formula  symmetry  system  theory  mean atomic volume [Å^3/atom]  experimental value
ordered Sn₀.₅Ge₀.₅O₂  Cmmm  ε_[010] = -1.5%, uniaxial  DFT-PBE  11.0  -
fluorite-type CoSi₂  Fm3̄m  -  vdW-DF-cx  12.8  volume 12.87 Å³/atom (diffraction)
RuCo  Pm  -  SevenNet-l3i5 (machine-learned potential)  12.4  -
insizwaite (Bi₂Pt)  -  -  DFT-PBEsol  25.3  volume 25.08 Å³/atom (diffraction)
ordered Al₀.₇₅Ga₀.₂₅As  P4̄3m  (111) in-plane biaxial strain of -1.5%  GFN1-xTB (tight binding)  21.8  -
AlGaS₃  R3c  -  DFT-PBE  18.2  -
B₆Ca  Pm3̄m  -  DFT-r2SCAN  10.1  volume 10.21 Å³/atom (diffraction)
ordered CuIn₀.₅Ga₀.₅O₂  P3̄m1  pressure: 6 GPa  MACE-MPA-0 (machine-learned potential)  12.4  -
ordered In₀.₅Ga₀.₅N  P3m1  pressure: 2 GPa  PET-MAD-S 1.6 (machine-learned potential)  13.3  -
Ba₂O₆SnZr  Fm3̄m  -  DFT-PBEsol  14.3  -
LiO₆Si₂Y  P4/mmm  pressure: 4 GPa  PET-OMat-S (machine-learned potential)  9.0  -
ordered GeS₀.₂₅Se₁.₇₅  C2  -  DFT-PBE  29.1  -
BInP₂  R3m  (0001) in-plane biaxial strain of -2.4%  PET-OMAD-S (machine-learned potential)  17.1  -
ordered Mg₀.₂₅Cd₀.₂₅Zn₀.₅O  P3m1  -  DFT-PBEsol  12.9  -
FeNiSiV  I4̄m2  pressure: 12 GPa  PET-OMat-S (machine-learned potential)  10.9  -
InAl2P3  P3m1  -  LAK  22.6  -